DFT results

Measurements on La4Ni3O10 (I4/mmm) find a = 3.843, c = 27.942 Å (single crystal, 301.15 K, single-crystal X-ray diffraction). Measurements on La4Ni3O10 (Fmmm) find a density of 7.16 g/cm³ (powder, 298 K, from literature cell parameters, X-ray density). Calculations on La4Ni3O10 [I4/mmm, no. 139] with PBEsol yield a lattice parameter a of 3.794 Å, a unit-cell parameter c of 27.51 Å, a crystal density of 7.477 g/cm³ and a ⟨dNN⟩ of 2.065 Å.

Calculations on In5Al2PAs6 [Imm2, no. 44] with PBEsol yield a lattice parameter a of 4.201 Å, a lattice parameter b of 4.201 Å, a unit-cell parameter c of 41.51 Å, a crystal density of 5.025 g/cm³ and a ⟨dNN⟩ of 2.556 Å.